Computed values

crystal & space group & system & measured & theory & remark & result \\
\hline
orthorhombic Al4 As3 N1 & Amm2 & ε_biax = +1% in the (001) plane & - & DFT (r2SCAN) & - & a-axis length 3.821 Å; unit cell dimension b 7.680 Å; unit cell dimension c 10.54 Å; mass per unit volume 3.721 g/cc; mean nearest-neighbour (NN) spacing 2.194 Å; shortest bond length from N to its first coordination sphere 1.973 Å \\
monoclinic Ba3 Cd2 S6 Sr1 & Cm & - & - & HISS & - & calculated Eg^dir 3.611 eV \\
CuAl2-type iron digermanide & - & under uniaxial strain of -1.6% in the [001] direction & unstrained FeGe2 (tetragonal Al2Cu type, I4/mcm): ordered moment 1.2 μB (for Fe) & DFT-LDA & - & density of electronic states g(E) within roughly 0.2 eV on either side of the Fermi level 0.526 states/eV per atom; near-EF spin polarization -25.85 %; largest on-site spin moment 1.167 μ_B; energy relative to the unstrained structure 2.971 meV atom⁻¹; uniaxial tensile stress (negative in compression) -4.599 GPa \\
monoclinic As1 Au2 O8 P1 & C2 & - & - & hybrid DFT (HSE06) & doubtful: it includes the strain energy of another functional's geometry & ΔH_mix relative to AuPO4 (C2/c) and AuAsO4 (C2/c) 4.563 meV atom⁻¹ \\
tetragonal Hf3 Sn2 Zr1 & P-4m2 & ε_biax = -1% in the (001) plane & - & DFT (PBEsol) & - & lowest q = 0 optical phonon frequency ν_opt (minus sign if imaginary) 63.72 cm⁻¹ \\
orthorhombic Ge2 Mo1 Si2 Ti3 & Pmm2 & - & - & SCAN+rVV10 & - & formation energy per atom -0.4 eV/atom \\
antiperovskite Sr3PbO & Pm-3m & +1% biaxial strain in the (110) plane & unstrained Sr3PbO (Pm-3m): volume 27.32 Å³/atom (diffraction) & DFT (r2SCAN) & - & average volume per atom 28 A^3/atom \\
Ag2Bi2SeSF4 & Amm2 & - & - & hybrid DFT (HSE06) & - & formation energy per atom -1.4 eV/atom \\
tetragonal strontium aluminum tantalate & I4/m & constrained to the Sr2AlBiO6 lattice & - & LDA+U & - & calculated Eg^dir 3.443 eV \\
cubic Cu2 Li1 Si1 & Fm-3m & 15 GPa & - & PET-OMAD-S (machine-learned potential) & without LO-TO splitting & highest phonon wavenumber at q = 0 (without LO–TO splitting) 511 cm⁻¹ \\
tetragonal Cs4 Se1 Te1 & P4/mmm & - & - & mTASK & - & calculated Eg^dir 4.957 eV \\
orthorhombic Au1 Ge1 La1 Zn2 & Imm2 & - & - & DFT (PBEsol) & - & bulk modulus 96 GPa \\
YInO2S & P4mm & - & - & vdW-DF3-opt2 & - & average electron effective mass 0.24 m0 \\
tetragonal In2 Li1 Sb1 Te2 & I-4m2 & - & - & DFT (r2SCAN) & - & lowest q = 0 optical phonon frequency ν_opt (minus sign if imaginary) 39.66 cm⁻¹ \\
Co5Al2 & R-3m & - & - & DFT (PBEsol) & without LO-TO splitting & highest phonon wavenumber at q = 0 (without LO–TO splitting) 384 cm⁻¹ \\
tetragonal Co1 Fe1 Ni2 & P4/mmm & ε_biax = +2% in the (001) plane, all other strains zero & - & PBEsol+DMFT & - & calculated E_gap 0.0 eV \\
trigonal F6 Ga1 Na1 Sn1 & P312 & - & - & DFT (PBEsol) & - & average volume per atom 14 A^3/atom \\
rhombohedral F6 W1 Zn1 & R-3 & - & - & DFT-LDA & doubtful: it includes the strain energy of another functional's geometry & formation energy per atom -2.4 eV/atom \\
HfNbTi2C4 & Cmmm & - & - & DFT (r2SCAN) & - & density of electronic states g(E) within roughly 0.2 eV on either side of the Fermi level 0.227 states/eV per atom \\
monoclinic Ag2 Ge1 Hg1 Se3 Te1 & Cm & - & - & PET-OMAD-S (machine-learned potential) & - & average volume per atom 27 A^3/atom \\
rhombohedral Cd1 N1 Zr2 & R3m & - & - & optB86b-vdW & - & density of electronic states g(E) within roughly 0.2 eV on either side of the Fermi level 0.570 states/eV per atom; average vF 3.472 10⁵ m/s \\
triclinic Cd2 S1 Se2 Te1 Zn2 & P1 & - & - & DFT (r2SCAN) & - & mass per unit volume 5.348 g/cc; mean nearest-neighbour (NN) spacing 2.474 Å; a-axis length 5.964 Å; unit cell dimension b 5.977 Å; unit cell dimension c 7.186 Å; Zn-site bond length averaged over the 4 nearest neighbours 2.480 Å \\
FeRh2In & P4/mmm & at 6 GPa & - & SCAN & - & calculated E_gap 0.0 eV \\
TiRh2In & Fm-3m & - & - & DFT (r2SCAN) & - & average volume per atom 16 A^3/atom \\
cubic Ga2 Pd1 & Fm-3m & - & - & MACE-MPA-0 (machine-learned potential) & - & formation energy per atom -0.5 eV/atom \\
CaSO4 & Pmn21 & - & CaSO4 (Cmcm): volume 12.72 Å³/atom (diffraction) & PET-OMAD-S (machine-learned potential) & - & average volume per atom 13 A^3/atom \\
orthorhombic Hf2 K1 O6 Sc1 & Imm2 & - & - & hybrid DFT (HSE06) & - & formation energy per atom -3.3 eV/atom \\
monoclinic O6 Si2 Zr1 & Cm & constrained to the ZrTi2O6 lattice & - & DFT-LDA & - & calculated E_gap 3.1 eV \\
cubic Fe1 Zn1 & Pm-3m & - & - & DFT (PBEsol) & - & net magnetization 1.0 μB/atom \\
hexagonal platinum & P63/mmc & - & - & LDA (VWN) & - & density of electronic states g(E) within roughly 0.2 eV on either side of the Fermi level 1.749 states/eV per atom; average vF 3.381 10⁵ m/s \\
hexagonal In1 Ni5 & P-62m & constrained to the Cu5In lattice & - & SevenNet-0 (machine-learned potential) & without LO-TO splitting & highest phonon wavenumber at q = 0 (without LO–TO splitting) 205 cm⁻¹ \\
cubic Cu1 Sb1 Sn1 & F-43m & - & - & DFT (r2SCAN) & doubtful & highest Γ-point phonon frequency of the simulation cell 130.8 cm⁻¹ \\